{"compound": "orthorhombic Hf5Ir2Cu3AlSn4", "space_group": "Imm2", "method": "DFT (r2SCAN)", "modulus of elasticity in shear [GPa]": 72, "Young's modulus [GPa]": 184}
{"compound": "monoclinic BaSr8CaSi4Se8", "space_group": "P2_1/m", "method": "DFT (r2SCAN)", "K_0 [GPa]": 41}
{"compound": "rhombohedral Ta2WMo2O14", "space_group": "R-3m", "method": "r2SCAN+rVV10", "density ρ [g cm⁻³]": 5.64, "ΔE vs. competing phases [meV per atom]": 29, "cohesive energy per atom [eV atom⁻¹]": 6.55}
{"compound": "monoclinic LiMg2ZnInO5", "space_group": "Cm", "system": "ion: Mn2+, site: Mg", "method": "a hybrid's calculation of manganese's light (HSE06 ΔSCF on r2SCAN+U's structure, scaled to measurement)", "emission energy E_em of Mn²⁺ [eV]": 1.72}
{"compound": "orthorhombic Mg2ZnO3", "space_group": "Immm", "method": "r2SCAN, averaged at 300 K, over all directions", "average hole effective mass [mₑ]": 2.06}
{"compound": "C15 HfW2", "method": "DFT (r2SCAN)", "K_0 [GPa]": 231}
{"compound": "half-Heusler HfRhAs", "space_group": "F-43m", "system": "(211) face", "method": "DFT (r2SCAN)", "remark": "may be polar", "surface energy per unit area [J/m2]": 2.1}
{"compound": "orthorhombic NaCaScGeO5", "space_group": "Cmme", "method": "DFT (r2SCAN)", "density ρ [g cm⁻³]": 3.60, "ΔE vs. competing phases [meV per atom]": 60, "cohesive energy per atom [eV atom⁻¹]": 5.58}